First-principles data

Experimentally, CrCl3 (R-3) has an optical gap of 1.76 eV (single crystal, low-temperature absorbance). HSE06 gives rhombohedral CrCl3 (space group R-3) a band gap by HSE06 of 3.88 eV.